Experimentally, BaTm2CuO5 (Pnma) has a volume of 13.39 Å³/atom (diffraction). At the DFT (PBE) level, BaTm$_{2}$CuO$_{5}$ (Pnma) shows a volume of 13.5 Å³/atom.

In the lab, AgInTe2 (I-42d) shows a volume of 33.02 Å³/atom (diffraction). At the DFT (PBEsol) level, chalcopyrite AgInTe$_{2}$ shows a volume of 33.0 Å³/atom.

In experiments on U3Si (I4/mcm), the volume is 19.77 Å³/atom (diffraction). According to vdW-DF2, U$_{3}$Si (I4/mcm) has a volume of 22.0 Å³/atom.

Experiment gives PdPb2 (I4/mcm) a volume of 22.95 Å³/atom (diffraction). At the DFT (PBE) level, PdPb$_{2}$ (I4/mcm) shows a volume of 24.4 Å³/atom.